DFT results

B1 PbSe, neutral Pb vacancy (VPb), 32-atom simulation cell, Se-rich chemical potentials by DFT (LDA) (remark: doubtful: it includes the strain energy of another functional's geometry) -> defect formation enthalpy ΔH_f 1.9 eV
ordered Hf0.25Ti0.75N (Cmmm, No. 65), O on the N site (ON) (next to 1 Hf and 5 Ti), 12.5% O doping by MS2 -> density of states within about 0.4 eV of the Fermi energy 0.361 states/eV per atom
Cs3TaO8 (I-42m, No. 121), F on the O site (FO) (site 1 of 2), on 1 of 16 sublattice sites by DFT (r2SCAN) -> theoretical width of the largest electronic gap close to E_F 2.020 eV, theoretical electronic gap between occupied and empty levels 1.024 eV
Ti7Nb3Si6 (P-62m, No. 189), Zr on the Ti site (ZrTi) (15-fold site), on 1 of 14 sublattice sites by DFT (r2SCAN) -> cell parameter a 7.484 angstrom, c-axis lattice parameter 5.118 angstrom, mean distance between the dopant and its 15 nearest neighbours 3.060 angstrom, lattice volume change on a per-atom basis 1.034 %
LiSbSe2, S substituting for Se (6-fold site) in a sheet, 1 in 16 by PBE0@PBE -> E_vac − E_CBM 4.2 eV
chalcopyrite CuAlSe2 by PET-OMat-S (machine-learned potential) -> E_form -0.6 eV per atom
CoNiGe2 (Pmc21), (010) surface, 11.9 Å film by DFT-PBEsol -> workfunction 4.5 eV
Pt3TeSSe4(010) surface (Cm, No. 8), film thickness 5.7 Å by DFT-PBEsol -> workfunction 5.4 eV
ordered In0.5Ga0.5S (P63mc, No. 186), freestanding sheet, 2L by DFT (LDA) (remark: doubtful) -> E_vac − E_CBM 5.3 eV
ordered NbS1.5Se0.5 (P3m1, No. 156), Ta on the Nb site (TaNb) (next to 6 S), on 1 of 8 sublattice sites by optB88-vdW (remark: doubtful) -> density of states within about 0.4 eV of the Fermi energy 0.671 states/eV per atom
GaCl2(001) surface (Pnna, No. 52), film thickness 4.7 Å by DFT-PBE -> E_vac − E_CBM 2.7 eV
defect chalcopyrite ZnAl2Se4 by PBE0@PBE -> theoretical width of the largest electronic gap close to E_F 3.857 eV, theoretical electronic gap between occupied and empty levels 3.857 eV [experiment: band gap 3.52 eV (13 K, optical energy gap)]
Ga2Al2N3As (Pm, No. 6) by rSCAN -> density of states within about 0.4 eV of the Fermi energy 0.046 states/eV per atom
HfN (P63/mmc, No. 194) by DFT (r2SCAN) -> density of states within about 0.2 eV of the Fermi energy 0.244 states/eV per atom, average v_F 6.865 10⁵ m/s
Zr3CN (R3c), neutral O interstitial, 30-atom cell, from the pure elements by DFT-PBE -> defect formation enthalpy ΔH_f -5.2 eV
ordered NiGe0.5Si0.5(001) surface (P21, No. 4), film thickness 9.2 Å by PET-OMat-S (machine-learned potential) -> surface energy σ 0.7 J/m²
ordered In0.125Ga0.875As (P1, No. 1), Si on the As site (SiAs) (site 5 of 8), on 1 of 16 sublattice sites by DFT (r2SCAN) -> theoretical width of the largest electronic gap close to E_F 0.733 eV, theoretical electronic gap between occupied and empty levels 0.000 eV
CoNiSi2 (Pmn21), (010) surface, 5.2 Å film by DFT (LDA) -> surface energy σ 3.2 J/m²
BaAu2 (P6/mmm, No. 191), neutral Au vacancy (VAu), periodic cell with 36 atoms by DFT (r2SCAN) -> average outward movement of the atoms coordinating the defect site -0.098 angstrom, maximum host-atom displacement 0.098 angstrom
MgTaNbO6 (P-421m), (100) surface, 4.7 Å film by vdW-DF-cx -> theoretical band gap 3.0 eV
CuPt-ordered InP0.5As0.5(11-20) surface, film thickness 8.5 Å by PW91 (remark: doubtful: it includes the strain energy of another functional's geometry) -> surface energy σ 0.5 J/m²
L12 Ni3Fe(111) surface (Pm-3m, No. 221), film thickness 8.2 Å by DFT (LDA) (remark: doubtful: it includes the strain energy of another functional's geometry) -> surface energy σ 2.6 J/m²
ordered Mg0.5Cd0.5SnO3 (R3, No. 146), In on the Sn site (InSn) (site 2 of 2), 12.5% In doping by DFT-PBEsol -> theoretical width of the largest electronic gap close to E_F 1.645 eV, theoretical electronic gap between occupied and empty levels 0.000 eV
ordered Cs0.5Rb0.5O3Cl (R3m, No. 160) by mBJ -> theoretical band gap 7.1 eV
MgCdZnTe3(11-20) surface (P3m1, No. 156), film thickness 4.5 Å by DFT-PBE -> valence band maximum below the vacuum level 5.6 eV
ordered Ga1.5Al0.5O3 (R3, No. 146) by DFT-PBEsol -> E_form -2.3 eV per atom
TlGaSe2 (I4/mcm, No. 140) by RPBE -> orientationally averaged effective hole mass (harmonic average) 0.694 m₀
ordered Cd0.25Zn0.75Te (Pm, No. 6) by DFT (r2SCAN) -> cell parameter a 7.229 angstrom, b-axis length 4.381 angstrom, c-axis lattice parameter 7.621 angstrom, cell angle beta (conventional cell) 90.03 °
Fe2B (I4/mcm, No. 140) by DFT-PBEsol -> cell parameter a 4.984 angstrom, c-axis lattice parameter 4.157 angstrom [experiment: a = 5.109 Å (tetragonal)]
alpha-quartz GeO2 (P3221, No. 154) by WC -> electron effective mass 0.41 m₀
InGaN2 (P3m1) by PBE0 -> theoretical width of the largest electronic gap close to E_F 1.935 eV, theoretical electronic gap between occupied and empty levels 1.935 eV [experiment: In0.5Ga0.5N (alloy, wurtzite, P63mc): band gap 1.75 eV (film, 295 K, optical absorption)]
O2-type LiCoO2(11-20) surface, film thickness 5.6 Å by PBE+U (remark: doubtful: it includes the strain energy of another functional's geometry) -> surface energy σ 2.3 J/m²